Compound	Space group	Method	Remark	Result	measured
Cs3CuO3	P2_1/c	r2SCAN+U	-	lattice thermal conductivity along a at 300 K by the Boltzmann equation in r2SCAN+U 0.59 W/(m K); lattice thermal conductivity along b at 300 K by the Boltzmann equation in r2SCAN+U 0.46 W/(m K); lattice thermal conductivity along c at 300 K by the Boltzmann equation in r2SCAN+U 0.53 W/(m K); lattice thermal conductivity in its best direction at 300 K by the Boltzmann equation in r2SCAN+U 0.59 W/(m K); free path beyond which half of the heat is carried at 300 K by the Boltzmann equation in r2SCAN+U 3.1 nm; mean lattice thermal conductivity with one isotope of each element at 300 K by the Boltzmann equation in r2SCAN+U 0.53 W/(m K)	-
TiV3O8	P1	r2SCAN+U	without scattering by spins	lattice thermal conductivity along a at 300 K by the Boltzmann equation in r2SCAN+U 8.13 W/(m K); lattice thermal conductivity along b at 300 K by the Boltzmann equation in r2SCAN+U 6.74 W/(m K); lattice thermal conductivity along c at 300 K by the Boltzmann equation in r2SCAN+U 6.26 W/(m K); lattice thermal conductivity in its best direction at 300 K by the Boltzmann equation in r2SCAN+U 8.19 W/(m K); mean lattice thermal conductivity with one isotope of each element at 300 K by the Boltzmann equation in r2SCAN+U 7.06 W/(m K)	-
inverse trirutile V2WO6	-	r2SCAN+U	without scattering by spins	lattice thermal conductivity along a at 300 K by the Boltzmann equation in r2SCAN+U 11.53 W/(m K); lattice thermal conductivity along b at 300 K by the Boltzmann equation in r2SCAN+U 11.53 W/(m K); lattice thermal conductivity along c at 300 K by the Boltzmann equation in r2SCAN+U 8.16 W/(m K); lattice thermal conductivity in its best direction at 300 K by the Boltzmann equation in r2SCAN+U 11.53 W/(m K); mean lattice thermal conductivity with one isotope of each element at 300 K by the Boltzmann equation in r2SCAN+U 10.46 W/(m K)	-
LiCo(PO4)F	P-1	r2SCAN+U	without scattering by spins	lattice thermal conductivity along a at 300 K by the Boltzmann equation in r2SCAN+U 4.01 W/(m K); lattice thermal conductivity along b at 300 K by the Boltzmann equation in r2SCAN+U 5.51 W/(m K); lattice thermal conductivity along c at 300 K by the Boltzmann equation in r2SCAN+U 4.25 W/(m K); lattice thermal conductivity in its best direction at 300 K by the Boltzmann equation in r2SCAN+U 5.53 W/(m K); mean lattice thermal conductivity with one isotope of each element at 300 K by the Boltzmann equation in r2SCAN+U 4.46 W/(m K)	-
MnAl2O4	P4122	r2SCAN+U	without scattering by spins	lattice thermal conductivity along a at 300 K by the Boltzmann equation in r2SCAN+U 16.76 W/(m K); lattice thermal conductivity along b at 300 K by the Boltzmann equation in r2SCAN+U 16.76 W/(m K); lattice thermal conductivity along c at 300 K by the Boltzmann equation in r2SCAN+U 18.36 W/(m K); lattice thermal conductivity in its best direction at 300 K by the Boltzmann equation in r2SCAN+U 18.36 W/(m K); mean lattice thermal conductivity with one isotope of each element at 300 K by the Boltzmann equation in r2SCAN+U 17.30 W/(m K)	-
BaCu14O8	Pban	r2SCAN+U	-	lattice thermal conductivity along a at 300 K by the Boltzmann equation in r2SCAN+U 1.41 W/(m K); lattice thermal conductivity along b at 300 K by the Boltzmann equation in r2SCAN+U 1.28 W/(m K); lattice thermal conductivity along c at 300 K by the Boltzmann equation in r2SCAN+U 0.65 W/(m K); lattice thermal conductivity in its best direction at 300 K by the Boltzmann equation in r2SCAN+U 1.41 W/(m K); free path beyond which half of the heat is carried at 300 K by the Boltzmann equation in r2SCAN+U 4.5 nm; mean lattice thermal conductivity with one isotope of each element at 300 K by the Boltzmann equation in r2SCAN+U 1.13 W/(m K)	-
Cu2Ta4O11	C222_1	r2SCAN+U	-	lattice thermal conductivity along a at 300 K by the Boltzmann equation in r2SCAN+U 1.25 W/(m K); lattice thermal conductivity along b at 300 K by the Boltzmann equation in r2SCAN+U 1.35 W/(m K); lattice thermal conductivity along c at 300 K by the Boltzmann equation in r2SCAN+U 2.01 W/(m K); lattice thermal conductivity in its best direction at 300 K by the Boltzmann equation in r2SCAN+U 2.01 W/(m K); free path beyond which half of the heat is carried at 300 K by the Boltzmann equation in r2SCAN+U 4.8 nm; mean lattice thermal conductivity with one isotope of each element at 300 K by the Boltzmann equation in r2SCAN+U 1.54 W/(m K)	-
Y5Mo2O12	C2	r2SCAN+U	without scattering by spins	lattice thermal conductivity along a at 300 K by the Boltzmann equation in r2SCAN+U 2.23 W/(m K); lattice thermal conductivity along b at 300 K by the Boltzmann equation in r2SCAN+U 1.74 W/(m K); lattice thermal conductivity along c at 300 K by the Boltzmann equation in r2SCAN+U 1.92 W/(m K); lattice thermal conductivity in its best direction at 300 K by the Boltzmann equation in r2SCAN+U 2.23 W/(m K); mean lattice thermal conductivity with one isotope of each element at 300 K by the Boltzmann equation in r2SCAN+U 1.96 W/(m K)	-
perovskite DyCoO3	-	r2SCAN+U	-	lattice thermal conductivity along a at 300 K by the Boltzmann equation in r2SCAN+U 10.40 W/(m K); lattice thermal conductivity along b at 300 K by the Boltzmann equation in r2SCAN+U 10.39 W/(m K); lattice thermal conductivity along c at 300 K by the Boltzmann equation in r2SCAN+U 10.25 W/(m K); lattice thermal conductivity in its best direction at 300 K by the Boltzmann equation in r2SCAN+U 10.40 W/(m K); free path beyond which half of the heat is carried at 300 K by the Boltzmann equation in r2SCAN+U 78.7 nm; mean lattice thermal conductivity with one isotope of each element at 300 K by the Boltzmann equation in r2SCAN+U 10.41 W/(m K)	-
Zn2Ni3O8	C2/m	r2SCAN+U	-	lattice thermal conductivity along a at 300 K by the Boltzmann equation in r2SCAN+U 13.29 W/(m K); lattice thermal conductivity along b at 300 K by the Boltzmann equation in r2SCAN+U 17.44 W/(m K); lattice thermal conductivity along c at 300 K by the Boltzmann equation in r2SCAN+U 22.23 W/(m K); lattice thermal conductivity in its best direction at 300 K by the Boltzmann equation in r2SCAN+U 22.23 W/(m K); free path beyond which half of the heat is carried at 300 K by the Boltzmann equation in r2SCAN+U 94.6 nm; mean lattice thermal conductivity with one isotope of each element at 300 K by the Boltzmann equation in r2SCAN+U 17.85 W/(m K)	-
SrMoO4	P21/c	r2SCAN+U	-	lattice thermal conductivity along a at 300 K by the Boltzmann equation in r2SCAN+U 0.72 W/(m K); lattice thermal conductivity along b at 300 K by the Boltzmann equation in r2SCAN+U 1.04 W/(m K); lattice thermal conductivity along c at 300 K by the Boltzmann equation in r2SCAN+U 0.87 W/(m K); lattice thermal conductivity in its best direction at 300 K by the Boltzmann equation in r2SCAN+U 1.04 W/(m K); free path beyond which half of the heat is carried at 300 K by the Boltzmann equation in r2SCAN+U 3.1 nm; mean lattice thermal conductivity with one isotope of each element at 300 K by the Boltzmann equation in r2SCAN+U 0.87 W/(m K)	SrMoO4 (I41/a): thermal conductivity 4.2 W/(m K) (in the basal plane, 300 K); SrMoO4 (tetragonal, I41/a): thermal conductivity 4.2 W/(m K) (single crystal, along c, 300 K)
MoOF3	Cm	r2SCAN+U+rVV10	without scattering by spins	lattice thermal conductivity along a at 300 K by the Boltzmann equation in r2SCAN+U 5.89 W/(m K); lattice thermal conductivity along b at 300 K by the Boltzmann equation in r2SCAN+U 1.34 W/(m K); lattice thermal conductivity along c at 300 K by the Boltzmann equation in r2SCAN+U 6.25 W/(m K); mean lattice thermal conductivity with one isotope of each element at 300 K by the Boltzmann equation in r2SCAN+U 4.53 W/(m K); lattice thermal conductivity in its best direction at 300 K by the Boltzmann equation in r2SCAN+U 6.29 W/(m K)	-
GaMoO4	I4_1md	r2SCAN+U	without scattering by spins	lattice thermal conductivity along a at 300 K by the Boltzmann equation in r2SCAN+U 12.10 W/(m K); lattice thermal conductivity along b at 300 K by the Boltzmann equation in r2SCAN+U 12.10 W/(m K); lattice thermal conductivity along c at 300 K by the Boltzmann equation in r2SCAN+U 12.30 W/(m K); lattice thermal conductivity in its best direction at 300 K by the Boltzmann equation in r2SCAN+U 12.30 W/(m K); mean lattice thermal conductivity with one isotope of each element at 300 K by the Boltzmann equation in r2SCAN+U 12.33 W/(m K)	-
Ba3Y2Cu2PtO10	C2/m	r2SCAN+U	without scattering by spins	lattice thermal conductivity along a at 300 K by the Boltzmann equation in r2SCAN+U 3.51 W/(m K); lattice thermal conductivity along b at 300 K by the Boltzmann equation in r2SCAN+U 3.99 W/(m K); lattice thermal conductivity along c at 300 K by the Boltzmann equation in r2SCAN+U 3.80 W/(m K); lattice thermal conductivity in its best direction at 300 K by the Boltzmann equation in r2SCAN+U 4.17 W/(m K); mean lattice thermal conductivity with one isotope of each element at 300 K by the Boltzmann equation in r2SCAN+U 3.66 W/(m K)	-
BaCuAs2O7	P2_1/c	r2SCAN+U	without scattering by spins	lattice thermal conductivity along a at 300 K by the Boltzmann equation in r2SCAN+U 1.35 W/(m K); lattice thermal conductivity along b at 300 K by the Boltzmann equation in r2SCAN+U 2.35 W/(m K); lattice thermal conductivity along c at 300 K by the Boltzmann equation in r2SCAN+U 2.22 W/(m K); lattice thermal conductivity in its best direction at 300 K by the Boltzmann equation in r2SCAN+U 2.35 W/(m K); mean lattice thermal conductivity with one isotope of each element at 300 K by the Boltzmann equation in r2SCAN+U 1.89 W/(m K)	-
Mn2GeO4	Pbam	r2SCAN+U	without scattering by spins	lattice thermal conductivity along a at 300 K by the Boltzmann equation in r2SCAN+U 7.29 W/(m K); lattice thermal conductivity along b at 300 K by the Boltzmann equation in r2SCAN+U 6.49 W/(m K); lattice thermal conductivity along c at 300 K by the Boltzmann equation in r2SCAN+U 12.26 W/(m K); lattice thermal conductivity in its best direction at 300 K by the Boltzmann equation in r2SCAN+U 12.26 W/(m K); mean lattice thermal conductivity with one isotope of each element at 300 K by the Boltzmann equation in r2SCAN+U 8.73 W/(m K)	-